DFT results

RuNiCl6, ultrathin sheet; PBEsol; ionization energy 6.26 eV
Ba2TiPbO6 in Amm2, +3% biaxial strain parallel to (001); r²SCAN (remark: doubtful); directionally averaged hole effective mass (harmonic mean) 1.341 mₑ; ΔE vs. the undeformed cell 20.16 meV atom⁻¹
Sn2GeSi in Pmm2, under uniaxial strain of -1.5% in the [100] direction; PBE; a 4.223 angstrom; length of lattice vector b 4.348 angstrom; unit-cell parameter c 6.218 angstrom; volumetric mass density 4.919 g/cc; mean nearest-neighbour (NN) spacing 2.577 angstrom; min. Si–1NN distance 2.502 angstrom
BaSb2O6 in P-31m, +2.4% biaxial strain parallel to (0001); PBEsol; calculated lowest direct bandgap 2.631 eV
NbTaC2 in P4/mmm; AM05; lowest q = 0 optical phonon frequency ν_opt (minus sign if imaginary) 183.1 1/cm
NaCl-type LiH, under uniaxial strain of +2% in the [111] direction; LDA; static relative permittivity 14.5 [measured: unstrained LiH (Fm-3m): static permittivity = 12.9 (table mostly at 300 K)]
ScAl2BAs4 in P3m1; PBEsol; directionally averaged hole effective mass (harmonic mean) 0.366 mₑ
Ag2InGaTe4 in Ama2, +2% biaxial strain in (001), no Poisson relaxation; PBE; average DOS within approximately ±0.4 eV of the Fermi level 0.214 states/eV per atom; ΔE vs. the undeformed cell 6.145 meV atom⁻¹; mean in-plane normal stress in the tension-positive convention 1.419 GPa
YLaSiGeO7 in P1, +3.6% biaxial strain parallel to (010); PBEsol; longest La–X distance (X = first-shell neighbor) 2.567 angstrom; out-of-plane strain ε_⊥ for the (010) orientation -3.460 %
TaWMo2Se8 in Cm, ε = +2.25% along [001], all other strain components zero; PBE+D3(BJ); ΔE vs. the undeformed cell 5.383 meV atom⁻¹; uniaxial normal stress (compression negative) 3.837 GPa
B1 InN, initial structure: rock salt; PBE; E_f 0.30 eV atom⁻¹ [measured: InN (P63mc): formation enthalpy = -4.2 kcal/mol (298 K)]
CuPt-ordered InGaAs2 in R3m, +4.5% biaxial strain in the (0001) plane; PBE (remark: without LO-TO splitting); ω_max(Γ) 234 1/cm
Al4P2AsSb in Amm2; PBE; average electron effective mass 0.29 mₑ
beta-Ge3N4 in P63/m, +0.8% uniaxial strain along [0001]; PET-OMat-S+D3(BJ) (machine-learned potential); ΔE vs. the undeformed cell 0.917 meV atom⁻¹; uniaxial normal stress (compression negative) 2.906 GPa
CaZn3O4 in C2/m; SevenNet-l3i5 (machine-learned potential); E_f -1.69 eV atom⁻¹
Pt7Ni in P2/m, -1% biaxial strain parallel to (001); MACE-MPA-0 (machine-learned potential); ΔE vs. the undeformed cell 3.427 meV atom⁻¹; mean in-plane normal stress in the tension-positive convention -3.717 GPa
HfSi2O6 in C2/c; PBE; E_f -3.04 eV atom⁻¹
LaScO3 in C2/m; MACE-MPA-0 (machine-learned potential); atomic volume 16.6 Å^3/atom [measured: LaScO3 (Pnma): volume = 13.31 Å³/atom (diffraction)]
Na2SrV4O12 in P4/nbm, under uniaxial strain of -3% in the [110] direction; MACE-MPA-0 (machine-learned potential); atomic volume 15.5 Å^3/atom [measured: unstrained Na2SrV4O12 (P4/nbm): volume = 14.77 Å³/atom (diffraction)]
SnGe7 in R3, +1.2% biaxial strain parallel to (0001); SCAN; average DOS within approximately ±0.2 eV of the Fermi level 0.243 states/eV per atom
InFe3O6 in R3; SevenNet-l3i5 (machine-learned potential); lowest q = 0 optical phonon frequency ν_opt (minus sign if imaginary) 138.9 1/cm
CuGaSe2 in Pmn21; PBE; average DOS within approximately ±0.4 eV of the Fermi level 0.115 states/eV per atom; E − E(I-42d ordering) 57.44 meV atom⁻¹
LaTaO4 in P-4m2; PBE (remark: doubtful); directionally averaged hole effective mass (harmonic mean) 8.152 mₑ
In3GaPSb3 in Pmm2, +0.75% biaxial strain parallel to (001); PBEsol; longest P–X distance (X = first-shell neighbor) 2.613 angstrom; out-of-plane strain ε_⊥ for the (001) orientation -0.798 %
Cd3Br4Cl2 in P-1, -1.2% biaxial strain parallel to (100); rev-vdW-DF2; atomic volume 27.5 Å^3/atom
HfGeSiS6 in P2; WC (remark: doubtful: it includes the strain energy of another functional's geometry); E_f -0.51 eV atom⁻¹
Ti3NbN4 in I4/mmm, +1% biaxial strain in the (110) plane, other dimensions held; CHGNet 0.3.0 (machine-learned potential); ΔE vs. the undeformed cell 3.136 meV atom⁻¹; mean in-plane normal stress in the tension-positive convention 5.118 GPa
GaAl2P3 in P3m1, -0.5% biaxial strain parallel to (11-20); PBEsol (remark: doubtful); average electron effective mass 0.34 mₑ
rock-salt SiC; r²SCAN; average DOS within approximately ±0.2 eV of the Fermi level 0.099 states/eV per atom; energy relative to the P3m1 phase 833.9 meV atom⁻¹
YCd3 in Fm-3m, at 3 gigapascals; PET-OMat-S (machine-learned potential); lowest q = 0 optical phonon frequency ν_opt (minus sign if imaginary) 104.4 1/cm
cubic CdSe in F-43m, under uniaxial strain of -1.5% in the [001] direction; vdW-DF-C09 (remark: without LO-TO splitting); ω_max(Γ) 180 1/cm [measured: unstrained CdSe (zincblende, F-43m): zone-centre TO phonon = 169 cm⁻¹ (300 K)]
cubic perovskite BaTiO3, +3.38% shear, axes [001] and [110]; PBE; calculated energy band gap 1.72 eV [measured: unstrained BaTiO3 (Pm-3m): band gap = 3.41 eV (thermal gap from high-temperature equilibrium conductivity (above 600 C), conductivity minimum vs PO2)]